Calculations on ErAs in Fm-3m with SevenNet-0 (machine-learned potential) yield a volume per atom of 24.1 A^3/atom. Experimentally, it has a volume of 23.54 Å³/atom (diffraction).
Calculations on TaVO5 in #10 with r2SCAN yield a computed bandgap energy of 0.59 eV.
Calculations on Li4Tl2CSe in R-3m with LAK yield a density of states N(E) averaged over approximately E_F ± 0.2 eV of 0.222 states/eV per atom.
Calculations on Mg2Pd3O8 in #186 (lattice parameters set to Mg2Ni3O8 values) with PET-OMAD-S (machine-learned potential) (remark: without LO-TO splitting) yield a highest phonon wavenumber at q = 0 (without LO–TO splitting) of 790 cm⁻¹.
With PET-OMat-S (machine-learned potential), we obtain for Al2B2N3P in P3m1 a Hill-averaged shear modulus G_H of 60.89 GPa, a modulus of elasticity (Hill average) of 165.0 GPa, an elastic constant C11 of 289.3 GPa, an elastic constant C12 of 163.2 GPa, an elastic constant C13 of 96.36 GPa and an elastic constant C33 of 417.3 GPa.
Calculations on PbSbAsO6 in #149 ((0001)-plane biaxial strain: +2%, cell clamped out of plane) with HSE06@PBE yield a computed bandgap energy of 2.82 eV.
Calculations on SnGeSi2O8 in #44 (+1% isotropic strain within the (010) plane) with PBEsol yield a cell length a of 6.226 Å, a lattice constant b of 6.296 Å, a c-axis length of 5.805 Å, a crystal density of 5.480 g/cm3, an average nearest-neighbour interatomic distance of 1.816 Å and a shortest O nearest-neighbour distance of 1.770 Å.
Calculations on Ba2ZrTiO6 in #123 (ε_[110] = +1%, uniaxial) with MACE-MPA-0 (machine-learned potential) yield an E(ε) − E(0) of 1.011 meV per atom and a tension-positive uniaxial stress of 2.276 GPa.
Calculations on HfTaNb2Si8 in #44 with r2SCAN yield a density of states N(E) averaged over approximately E_F ± 0.4 eV of 0.379 states/eV per atom.
With LDA (VWN), we obtain for NbCu in P-6m2 a computed bandgap energy of 0.00 eV.
With PBE, we obtain for In2Hf2O7 in C2/m (+0.75% shear strain between [010] and [100]) a m_e* of 0.47 m_0.
With PBEsol, we obtain for Sc2InAlO6 in R3 (remark: without LO-TO splitting) a highest phonon wavenumber at q = 0 (without LO–TO splitting) of 656 cm⁻¹.
Calculations on InGaSe2 in R3m with LDA (remark: doubtful: the gap is so narrow that the bands may be crossed or inverted) yield a computed E_g^dir of 0.122 eV.
With EAM (force field), we obtain for Co10NiAg in #156 a volume per atom of 11.7 A^3/atom.
Calculations on Pt2GaSb in Pmn21 (-1.2% biaxial strain in the (001) plane) with PET-OMAD-S (machine-learned potential) yield a volume per atom of 17.5 A^3/atom.
With MACE-MPA-0 (machine-learned potential), we obtain for AuBiOSe in R3m a formation energy from the elements of -0.34 eV per atom.
Calculations on beta-Si3N4 (+2% strain along the [0001] axis, no transverse cell relaxation) with PBEsol yield an average nearest-neighbour interatomic distance of 1.742 Å, a shortest N nearest-neighbour distance of 1.739 Å and a longest N bond length in the first coordination shell of 1.758 Å.
Calculations on AgCrSeTe in R3m with PBEsol yield a magnetic moment of 0.75 μ_B/atom.
With PBEsol, we obtain for TiC3O8 in C2 a formation energy from the elements of -1.46 eV per atom.
With PW91, we obtain for a sheet of ZrVSe2Te2 (+0.8% biaxial strain in its plane) a magnetic moment of 0.22 μ_B/atom.
Calculations on L12 PdAu3 with SevenNet-l3i5 (machine-learned potential) yield a Hill-averaged shear modulus G_H of 27.56 GPa, a modulus of elasticity (Hill average) of 77.99 GPa, an elastic constant C11 of 174.7 GPa, an elastic constant C12 of 141.5 GPa, an elastic constant C44 of 38.69 GPa and a Poisson's ratio (Voigt–Reuss–Hill average) of 0.415.
With PBE, we obtain for rock-salt PbSe in Fm-3m (-1% biaxial strain in the (111) plane) a volume per atom of 29.8 A^3/atom. Experiment gives unstrained PbSe (Fm-3m) a volume of 28.45 Å³/atom (120 K, diffraction).
With PBE, we obtain for PdO2 in #225 a density of states N(E) averaged over approximately E_F ± 0.2 eV of 0.617 states/eV per atom, a Fermi-surface average of v_F of 3.926 10⁵ m/s and an energy relative to the rutile phase of 257.5 meV per atom.
With MACE-MPA-0 (machine-learned potential), we obtain for Ga2SbCl in #187 (remark: doubtful: it includes the strain energy of another functional's geometry) a formation energy from the elements of -0.26 eV per atom.